RPBE run on hexagonal ordered W0.5Mo0.5Ru3 (space group P-6m2, no. 187) finished: density of states within about 0.4 eV of the Fermi level = 0.981 states/eV per atom
rev-vdW-DF2 run on hexagonal WCrSe4 (space group P-6m2, no. 187), substitutional As impurity at the Se site (next to 3 W), 1 out of 16 finished: lattice constant a = 3.267 Å, lattice constant c = 12.64 Å, mean distance from the doped site to its 3 nearest neighbours = 2.535 Å, change in volume per atom = -1.313 %
PBE0@PBE run on MgZnO2 (space group P3m1), (11-20) surface, 4.9 Å film finished: calculated smallest direct gap = 4.643 eV; vs experiment: MgZnO2 (alloy, P63mc): band gap 4.5 eV (film)
WC run on PtCu4, (001) film, about 13 Å thick ({110} on the underlying cubic axes), with Ag for the outermost Cu finished: work function = 4.1 eV
PBE run on MnP-type palladium monosilicide (space group Pnma, no. 62) finished: lattice constant a = 5.622 Å, lattice constant b = 3.460 Å, lattice constant c = 6.198 Å, density = 7.410 g/cm³, mean distance to the nearest neighbour = 2.458 Å, shortest distance between two atoms = 2.458 Å; vs experiment: a = 5.65, b = 3.4, c = 6.15 Å (powder, X-ray diffraction, on the paper's own axes), density 7.693 g/cm³ (MnP type, X-ray density)
PBE+D3(BJ) run on hexagonal tungsten(IV) sulfide (WS2) (space group P63/mmc, no. 194), substitutional As impurity at the S site, x_As = 6.25% finished: lattice constant a = 3.170 Å, lattice constant c = 12.00 Å, mean distance from the doped site to its 3 nearest neighbours = 2.533 Å, change in volume per atom = -0.067 %
AM05 run on orthorhombic Ca6Cu3Al19Sn2 (space group Cmm2, no. 35), middle pair finished: density of states within about 0.4 eV of the Fermi level = 0.294 states/eV per atom
PBE+D3 run on B4N3P (space group R-3m), sheet, 5 layers (remark: doubtful) finished: ionization energy = 5.8 eV
PBE+D3(BJ) run on monoclinic W3MoTe3Se5 (space group Pm, no. 6) finished: calculated band gap = 0.0 eV
PBEsol run on L12 scandium trialuminide, substitutional Ti impurity at the Sc site, x_Ti = 6.25% finished: density of states within about 0.4 eV of the Fermi level = 0.332 states/eV per atom
PBEsol run on orthorhombic titanium(II) selenide (TiSe) (space group Pnma, no. 62), (001) slab, 12.3 Å thick film finished: surface energy = 1.3 J/m2
LDA run on orthorhombic Ti2HgSn (space group Pmmm, no. 47) finished: density of states within about 0.2 eV of the Fermi level = 0.787 states/eV per atom, mean Fermi velocity = 3.102 10⁵ m/s
PBE+D3(BJ) run on hexagonal indium(II) telluride (InTe) (space group P63/mmc, no. 194), substitutional P impurity at the Te site, 1 out of 16 (remark: doubtful: the moment doesn't fit the electron count, so bands are partly filled on this k-mesh) finished: net spin moment of the cell = 0.545 μB, largest spin moment on one atom = 0.045 μB
PBE run on (11-20) trigonal MgHg2S2Se surface (space group P3m1, no. 156), 6.4 Å thick film finished: ionization energy = 5.8 eV
PBEsol run on rhombohedral Ba2LaTaO6 (space group R-3, no. 148) finished: calculated widest gap near the Fermi level = 3.674 eV, calculated gap between filled and empty levels = 3.674 eV
PBEsol run on CdHgSTe (space group R3m) (remark: doubtful) finished: elastic constant C44 = 12.02 GPa, Poisson's ratio (Hill average) = 0.373, longitudinal speed of sound in a polycrystal = 3.142 km/s, transverse speed of sound in a polycrystal = 1.412 km/s, elastic Debye temperature = 153.1 K
HSE06@PBE run on tetragonal zirconium orthogermanate (ZrGeO4) (space group I41/a, no. 88), (001) slab, 7.9 Å thick film finished: ionization energy = 8.8 eV
HSE06@PBE run on CsBC7 (space group Amm2), neutral B vacancy, 36-atom cell finished: net spin moment of the cell = 1 μB, largest spin moment on one atom = 0.207 μB
LDA run on (001) α-tungsten silicide surface, 11.8 Å thick film finished: work function = 4.6 eV; vs experiment: WSi2 (I4/mmm): work function 4.62 eV
PBE run on rhombohedral Li2NbBiO6 (space group R-3, no. 148) finished: elastic Debye temperature = 517.4 K
PBE run on hexagonal manganese diboride (MnB2) (space group P6/mmm, no. 191) (remark: not the ground state) finished: volume = 8 Å³/atom; vs experiment: volume 7.93 Å³/atom (diffraction)
PBE run on rhombohedral Ga3Al2P4As (space group R3m, no. 160) finished: volume = 21 Å³/atom
SCAN run on cubic trigermanium tetranitride (Ge3N4) (space group I-43d, no. 220), substitutional Bi impurity at the Ge site, 1 out of 12 (remark: doubtful) finished: net spin moment of the cell = 0.926 μB
PBE run on (110) monoclinic LiSn surface (space group P2/m, no. 10), 8.1 Å thick film finished: mean distance to the nearest neighbour = 2.976 Å, distance between the film's outermost nuclei = 6.736 Å, shortest distance between two atoms = 2.925 Å
MS2 run on trigonal BaSr2Ti3O9 (space group P-3m1, no. 164), neutral Sr monovacancy, 30-atom supercell, referenced to the pure elements (remark: doubtful: it includes the strain energy of another functional's geometry) finished: defect formation energy = 9.3 eV
rev-vdW-DF2 run on rhombohedral GeSb2SeTe3 (space group R3m, no. 160), nanosheet, 1 monolayer finished: calculated band gap = 0.2 eV
PBEsol run on Si5C3Ge2 (space group C2), (100) surface, 7.6 Å film finished: ionization energy = 4.4 eV
PBEsol run on monoclinic Y2InCu3O6 (space group C2/m, no. 12) finished: mean electron mass = 0.74 m_e
HSE06@PBE run on α-lithium aluminium oxide, neutral O monovacancy, calculated in a cell of 28 atoms finished: calculated widest gap near the Fermi level = 5.272 eV, calculated gap between filled and empty levels = 5.272 eV
PBE run on LiNbO3-type lithium metatantalate (remark: doubtful: it includes the strain energy of another functional's geometry) finished: energy of formation = -2.7 eV/atom; vs experiment: formation enthalpy -1419.2 kJ/mol (hexagonal, 298 K)
r²SCAN run on monoclinic HfO2 (space group P21/c), (001) surface, 10.5 Å film finished: ionization energy = 7.5 eV
PET-OMAD-S (machine-learned potential) run on orthorhombic NbTi3Si4 (space group Pmmm, no. 47), neutral Ti monovacancy (site 3 of 3), 32-atom supercell, referenced to the pure elements finished: defect formation energy = 1.8 eV